First-principles data

Calculations on AgTaCu<sub>2</sub> (P-6m2) with HSE (remark: without LO-TO splitting) yield a highest zone-center phonon frequency of 204 cm-1. Calculations on Mg<sub>2</sub>Hg<sub>2</sub>S<sub>3</sub>Se (R3m) (-3% (11-20) biaxial strain, out-of-plane dimension fixed) with HSE (remark: without LO-TO splitting) yield a highest zone-center phonon frequency of 388 cm-1. Calculations on ScRh<sub>3</sub>B<sub>2</sub> (P6/mmm) (+3% shear, axes [0001] and [1-100]) with r²SCAN (remark: without LO-TO splitting) yield a highest zone-center phonon frequency of 648 cm-1. Calculations on BiZn<sub>4</sub>CsAs<sub>2</sub> (#123) (uniaxial strain ε = +2% along [001]) with GGA-PBEsol (remark: without LO-TO splitting) yield a highest zone-center phonon frequency of 211 cm-1. With HSE, we obtain for ordered MgSe0.125S0.125Te0.75 (Pm) (uniaxially strained by +2% along [010]) (remark: without LO-TO splitting) a highest zone-center phonon frequency of 311 cm-1. When unstrained LaCoO3 (R-3c) is measured, the highest zone-centre phonon is 677 cm⁻¹ (Raman). With PET-OMat-S (machine-learned potential), we obtain for LaCoO<sub>3</sub> (Imma) (lattice parameters set to LaAlO<sub>3</sub> values) (remark: without LO-TO splitting) a highest zone-center phonon frequency of 543 cm-1. With EAM (force field), we obtain for NiCu (Pm-3m) (lattice parameters set to PdCu values) (remark: without LO-TO splitting) a highest zone-center phonon frequency of 192 cm-1. With GGA-PBEsol, we obtain for NiGa (Cmcm) (lattice parameters set to NbGa values) (remark: without LO-TO splitting) a highest zone-center phonon frequency of 191 cm-1. Calculations on NiCuAl<sub>2</sub> (Cm) with GGA-PBEsol (remark: without LO-TO splitting) yield a highest zone-center phonon frequency of 374 cm-1. Calculations on CsLiZn<sub>2</sub>P<sub>2</sub> (P-3m1) with GGA-PBEsol (remark: without LO-TO splitting) yield a highest zone-center phonon frequency of 334 cm-1. With r²SCAN, we obtain for NaLiH4O2BrI (Pm) (remark: without LO-TO splitting) a highest zone-center phonon frequency of 3577 cm-1. With optPBE-vdW, we obtain for CsAu (Fm-3m) (remark: without LO-TO splitting) a highest zone-center phonon frequency of 55 cm-1. Calculations on CsNaMg<sub>2</sub>Sb<sub>2</sub> (P-3m1) (lattice parameters set to CsNaCd<sub>2</sub>Sb<sub>2</sub> values) with r²SCAN (remark: without LO-TO splitting) yield a highest zone-center phonon frequency of 264 cm-1. With GGA-PBEsol, we obtain for MgCdSeTe (I2<sub>1</sub>2<sub>1</sub>2<sub>1</sub>) (remark: without LO-TO splitting) a highest zone-center phonon frequency of 269 cm-1. Calculations on AsGa<sub>2</sub>Al<sub>2</sub>N<sub>5</sub> (R3m) (lattice parameters set to InGa<sub>2</sub>Al<sub>2</sub>N<sub>5</sub> values) with r²SCAN (remark: without LO-TO splitting) yield a highest zone-center phonon frequency of 750 cm-1. With r²SCAN, we obtain for CrNi<sub>5</sub> (P4/mmm) (remark: without LO-TO splitting) a highest zone-center phonon frequency of 296 cm-1.